How well do first-principles methods describe Cs3OCl (Pnma)?

Volume. Calculations give 33.25 Å³/atom with r2SCAN+rVV10, 36.75 Å³/atom with MACE-MPA-0 (machine-learned potential), 34.73 Å³/atom with r²SCAN and 36.75 Å³/atom with PBE. In the lab it is 34.30 Å³/atom (diffraction).